Simulation summary

crystal, symmetry, system, measured, theory, remark, result
orthorhombic ZrTiAl2Sb2, #22, "As_Sb, As doping level: 12.5%", -, LAK, -, density of states within about 0.4 eV of the Fermi energy 0.403 states/eV per atom
AgCuS, Cmcm, "(100) surface, 7.8 Å film", -, DFT-PBEsol, -, mean NN distance 2.261 Å; z_max − z_min of the slab's atomic positions 6.634 Å; shortest interatomic contact 2.148 Å
HfZrBr8, P2, "neutral Br vacancy (site 4 of 4), 30-atom cell, from the pure elements", -, DFT (r2SCAN), doubtful: it includes the strain energy of another functional's geometry, ΔE_f 3.6 eV
orthorhombic IrGe, #62, -, volume 15.37 Å³/atom (diffraction), DFT-PBEsol, -, cell volume per atom 15 Å3/atom
CuGaSe2, P3m1, "Sn substituting for Ga, 1 in 9", -, PW91, doubtful: it includes the strain energy of another functional's geometry, energy of substitution 0.7 eV
delta1-MoN, -, "(11-20) facet, 7.2-Å-thick slab", -, DFT-PBE, -, density of states within about 0.2 eV of the Fermi energy 0.673 states/eV per atom
RhPd2, P-3m1, "(0001) surface, 20.2 Å film", -, DFT-PBE, -, density of states within about 0.2 eV of the Fermi energy 2.073 states/eV per atom
tetragonal Y2Si3N4O3, #113, "(100) facet, 3.8-Å-thick slab", -, WC, -, specific surface energy 2.0 J/m^2
orthorhombic Si2GeO6, #21, -, -, PBE+D3(BJ), doubtful: it includes the strain energy of another functional's geometry, enthalpy of mixing ΔH_mix from the P6422 end members SiO2 and GeO2 4.032 meV/atom
rhombohedral WSO6, #148, -, -, DFT (LDA), -, polycrystalline transverse sound velocity 4.708 km/s; Θ_D (elastic) 721.1 K
SmAgCu4, F-43m, -, -, optB88-vdW+U, not the ground state; doubtful, density of states within about 0.4 eV of the Fermi energy 1.026 states/eV per atom; spin polarization near E_F 55.43 %
YGaAl2O6, R32, -, -, MACE-MPA-0 (machine-learned potential), -, E_form -2.9 eV per atom
γ-Ge3N4, #227, "Al_Ge (4-fold site), site fraction 1/12", -, PET-OMat-S (machine-learned potential), -, energy of substitution -1.5 eV
trigonal NbWSe3Te, #156, "Va_Nb (q = 0), 24-atom supercell", -, rev-vdW-DF2, -, density of states within about 0.4 eV of the Fermi energy 0.362 states/eV per atom
orthorhombic Al4HfTiO10, #38, -, -, DFT (r2SCAN), -, cell length a 9.919 Å; b-axis length 3.611 Å; length of lattice vector c 9.432 Å
MgAl4, P-1, -, -, EAM (force field), doubtful, cell volume per atom 17 Å3/atom